Calculated properties

| Formula | Space group | System | Method | Remark | Result | measured |
|---|---|---|---|---|---|---|
| SnGeGaSb3Te8 | Pm | - | r2SCAN | - | formation energy -0.05 eV atom⁻¹ | - |
| SnSi4C5 | P3m1 | +2% uniaxial strain along [0001], other dimensions held | MACE-MPA-0 (machine-learned potential) | - | strain energy 6.127 meV atom⁻¹; uniaxial normal stress (compression negative) 8.249 GPa | - |
| trigonal dimagnesium silicate (Mg2SiO4) | P-3m1 | - | PET-OMat-S+D3(BJ) (machine-learned potential) | - | wavenumber of the lowest-lying optical phonon at the Brillouin zone centre (negative if imaginary) 137.8 1/cm | - |
| cubic BiAg3 | Pm-3m | - | PBE | - | V/N 21.0 Å³/atom | - |
| WReS3Se | - | sheet, +3% uniaxial strain in its plane, at right angles to a shortest lattice vector | rev-vdW-DF2 | doubtful | work function Φ 4.70 eV | - |
| tetragonal Fe3Pt | P4/mmm | - | PBE | - | magnetization M 2.13 μ_B/atom | Fe3Pt (Cu3Au (L1_2) type, ordered, Pm-3m): saturation moment per atom = 2.2 μB (extrapolated to 0 K, magnetization) |
| trigonal ordered MoS1.25Se0.75 | P3m1 | ε_biax = +2% in the (0001) plane | GFN1-xTB (tight binding) | doubtful: it relaxed to a cell whose proportions differ from the given one's by over 8% | strain energy 7.905 meV atom⁻¹; average in-plane normal stress (+ tensile, − compressive) 3.265 GPa | - |
| orthorhombic Sn2EuGe3 | Pbcm | - | PBE+U | - | magnetization M 1.18 μ_B/atom | - |
| Ba2AlNbO6 | P4/mmm | - | r2SCAN+D3(BJ)-ATM | - | elastic stiffness constant C33 248.1 GPa; elastic stiffness constant C44 130.9 GPa; Poisson's ratio (Voigt–Reuss–Hill average) 0.228; polycrystalline longitudinal elastic wave velocity v_l 7.161 km s⁻¹; S-wave velocity of the polycrystalline material 4.248 km s⁻¹; Debye temperature from elastic constants 599.0 K | - |
| orthorhombic BST 50/50 (BaSrTi2O6) | Amm2 | - | PBE | - | wavenumber of the lowest-lying optical phonon at the Brillouin zone centre (negative if imaginary) -53.80 1/cm; mean electronic dielectric constant ε_∞ 5.754; directionally averaged long-wavelength refractive index 2.399 | Ba0.5Sr0.5TiO3 (alloy, Pm-3m): electronic permittivity = 5.72 (298 K, square of refractive index, film deposited at 40% OMR, refractive index squared), refractive index = 2.45 (film, at 470 nm, 298 K) |
| Fe2TiO5 | Cmcm | - | PBEsol | - | V/N 11.3 Å³/atom | volume = 11.32 Å³/atom (diffraction) |
| Hg2STe | R3m | -0.75% uniaxial strain along [11-20] | SevenNet-0 (machine-learned potential) | - | strain energy 0.112 meV atom⁻¹; uniaxial normal stress (compression negative) -0.157 GPa | - |
| Ti3VC2N2 | R3m | -4.5% biaxial strain in the (0001) plane, other dimensions held | GFN1-xTB (tight binding) | - | strain energy 74.21 meV atom⁻¹; average in-plane normal stress (+ tensile, − compressive) -33.32 GPa | - |
| orthorhombic Co2Fe5 | Fmmm | ε_biax = +0.8% in the (001) plane | EAM (force field) | - | strain energy 1.553 meV atom⁻¹; average in-plane normal stress (+ tensile, − compressive) 2.654 GPa | - |
| MgZnSe2 | R-3m | +2% uniaxial strain along [0001] | PBEsol | - | CBM effective mass 0.21 m_e | - |
| rhombohedral Ga2In2P3As | R3m | +3% strain along [0001], no Poisson relaxation | PBEsol | - | strain energy 8.878 meV atom⁻¹; uniaxial normal stress (compression negative) 4.026 GPa | - |
| Co2NiCu | Pmm2 | -3.6% biaxial strain in the (001) plane | PW91 | - | magnetization M 0.92 μ_B/atom | - |
| monoclinic silicon(IV) selenide (SiSe2) | P2_1/c | - | LDA | - | calculated VBM–CBM gap 1.85 eV | SiSe2 (phase not stated): band gap = 2.4 eV |
| trigonal Zn2PCl | P3m1 | ε_biax = +1.5% in the (0001) plane | HSE06 | - | calculated VBM–CBM gap 0.48 eV | - |
| cubic SrF2 | Fm-3m | +1.6% biaxial strain in the (110) plane | GW (G0W0 from PBE) | - | calculated VBM–CBM gap 10.05 eV | - |
| orthorhombic Ni3CoSi8 | Pmmm | [001]–[100] shear strain: +3.38% | RPBE | - | density of states within about 0.4 eV of the Fermi energy 0.228 states/eV per atom; strain energy 1.647 meV atom⁻¹; stress in shear 1.167 GPa | - |
| trigonal Re2CaBaH18 | P-3m1 | - | HSE06 | - | calculated minimum direct energy gap 4.673 eV | - |
| monoclinic Hg3MgS3Se | Pm | ε_biax = -2% in the (001) plane | PBE | - | strain energy 4.815 meV atom⁻¹; average in-plane normal stress (+ tensile, − compressive) -1.407 GPa | - |
| monoclinic PbSnSi4Ge6 | Pm | ε_biax = -4.5% in the (010) plane | PBE | - | V/N 23.3 Å³/atom | - |
| tetragonal PbSiS4 | P-4m2 | at the lattice parameters of GeSiS4 | LDA | - | calculated VBM–CBM gap 0.39 eV | - |
| tetragonal Al2GaP3 | I-4m2 | - | PET-MAD-S 1.6 (machine-learned potential) | - | elastic stiffness constant C44 62.45 GPa | - |
| tetragonal TaLaSr2O6 | P4/mmm | - | SevenNet-0 (machine-learned potential) | - | formation energy -2.83 eV atom⁻¹ | - |
| orthorhombic ordered GeS0.5Se0.5 | Pmn2_1 | (010) biaxial strain, ε_∥ = -1.5%, ε_⊥ = 0 | rev-vdW-DF2 | - | direction-averaged hole mass m_h (harmonic mean) 0.251 m_e | - |
| NaSr2OsS6 | Fm-3m | at 6 GPa | MACE-MPA-0 (machine-learned potential) | - | V/N 21.5 Å³/atom | - |
| GeSSe | C2 | - | r2SCAN | doubtful | density of states within about 0.4 eV of the Fermi energy 0.150 states/eV per atom | - |
| FeCo9 | P-6m2 | at 4.5 GPa | WC | - | density of states within about 0.2 eV of the Fermi energy 0.973 states/eV per atom; spin polarisation in the vicinity of the Fermi level -51.27 %; max. atomic spin moment m_s 2.141 μB | - |
| tetragonal SnCdO2 | P4mm | - | r2SCAN+D3(BJ) | - | V/N 16.7 Å³/atom | - |